At the HSE06 level, the (100) surface of In4AlPAs4 (space group I-4m2) (6.3 Å film) shows a calculated band gap of 0.94 eV.
At the HSE06 level, tetragonal ordered In₀.₂Al₀.₈N(100) (space group I-4, #82) (3.5 Å thick layer) shows a calculated band gap of 1.39 eV. In experiments on In0.2Al0.8N (alloy, P63mc), the band gap is 4.44 eV (film, in the basal plane, 300 K, spectroscopic ellipsometry).
At the WC level, neutral interstitial Sn (Snᵢ) in triclinic ordered Cd₂Sn₂.₅Ge₀.₅O₈ (space group P-1, #2) (26 atoms per supercell) shows a calculated widest gap near the Fermi level of 0.577 eV and a calculated gap between filled and empty levels of 0.577 eV.
At the HISS level, a freestanding sheet of triclinic F2 Nb1 S2 (space group P-1, #2) (2 ML) shows a calculated band gap of 3.30 eV.
At the HSE06 level, the (001) surface of Ca2Ir2Al3 (space group C2/m) (12.8 Å film) shows a work function of 3.65 eV.
At the PET-OMAD-S (machine-learned potential) level, hexagonal B1 C1 Nb1 (space group P-6m2, #187) shows a bulk modulus of 288 GPa.
At the SCAN level, a Zr atom occupying a Hf lattice site (ZrHf) (site 2 of 2) in orthorhombic ordered Hf₀.₇₅Ti₀.₂₅N (space group Cmmm, #65) (x_Zr = 8.33%) shows a density of states within about 0.4 eV of the Fermi level of 0.374 states/eV per atom.
At the HSE06 level, double perovskite MgLa₂PtO₆(010) (5.6 Å thick layer) shows a mean distance to the nearest neighbour of 2.033 Å, a distance between the film's outermost nuclei of 4.840 Å and a shortest distance between two atoms of 1.925 Å.
At the optB86b-vdW level, Rb substituting for Ba in BaMgB2O5 (space group C2) (1 in 6) (remark: doubtful: the moment doesn't fit the electron count, so bands are partly filled on this k-mesh) shows a net spin moment of the cell of 0.872 μB and a largest spin moment on one atom of 0.074 μB.
At the AM05 level, monoclinic Co1 Ni1 Te4(010) (space group C2/m, #12) (7.7 Å thick layer) (remark: doubtful: it includes the strain energy of another functional's geometry) shows a surface energy of 0.82 J/m2.
At the HSE06+D3(BJ) level, a freestanding sheet of monoclinic ordered W₀.₆Mo₀.₄S₁.₂Se₀.₈ (space group Cm, #8) (2 ML) shows a calculated smallest direct gap of 2.083 eV.
According to PBEsol, rhombohedral Au4 In2 Sb1 (space group R-3m, #166) has a formation energy of -0.05 eV/atom.
At the HISS level, monoclinic Cd1 Hg4 S6 Zn1(010) (space group Cm, #8) (18.4 Å thick layer) shows an electron affinity of 4.85 eV.
According to HISS, AlB6N7 (space group C2) has a calculated widest gap near the Fermi level of 6.124 eV and a calculated gap between filled and empty levels of 6.124 eV.
At the HSE06 level, neutral interstitial Zn (Znᵢ) in hexagonal Cd1 Mg1 O3 Zn1 (space group P6₃mc, #186) (48-atom simulation cell, with respect to the elemental phases) (remark: doubtful: it includes the strain energy of another functional's geometry) shows a formation energy of 2.77 eV.
At the rVV10 level, an I atom occupying a Te lattice site (ITe) (site 1 of 4) in trigonal Hf3 S2 Te4 (space group P3m1, #156) (1 in every 16 substituted) shows a substitution energy of -0.56 eV.
According to HSE06, Ga substituting for Ge in Sr2GeO4 (space group P21/c) (1 in 4) has a lattice constant a of 5.860 Å, a lattice constant b of 7.260 Å, a lattice constant c of 11.19 Å, a mean distance from the doped site to its 4 nearest neighbours of 1.847 Å and a change in volume per atom of 1.093 %.
According to r2SCAN, triclinic Se5 Ti3 (space group P-1, #2) has a lattice constant a of 6.238 Å, a lattice constant b of 7.043 Å and a lattice constant c of 8.664 Å.
According to HSE12s, tetragonal Pd3 Rh1(100) (space group I4/mmm, #139) (3.9 Å thick layer) (remark: doubtful: it includes the strain energy of another functional's geometry) has a surface energy of 1.57 J/m2.
According to r2SCAN+rVV10, triclinic Hf2 In4 O12 Sn1 (space group P1, #1) (remark: doubtful: it includes the strain energy of another functional's geometry) has a formation energy of -2.55 eV/atom.
According to LDA, MgLa2Si2 (space group P4/mbm) has a density of states within about 0.4 eV of the Fermi level of 0.466 states/eV per atom.
At the HISS level, orthorhombic C1 N1 Ta2(110) (space group Cmc2₁, #36) (4.1 Å thick layer) shows a density of states within about 0.2 eV of the Fermi level of 0.458 states/eV per atom.
According to SOGGA, Ga substituting for Sc in AlB2-type ScB2 (space group P6/mmm) (5.56% Ga) has a density of states within about 0.4 eV of the Fermi level of 0.277 states/eV per atom.
According to r2SCAN+D3(BJ), neutral interstitial Cu (Cuᵢ) in rhombohedral Cs2 Cu3 F12 Hf1 (space group R-3m, #166) (36 atoms per supercell) (remark: not the ground state) has a net spin moment of the cell of 5 μB and a largest spin moment on one atom of 0.726 μB.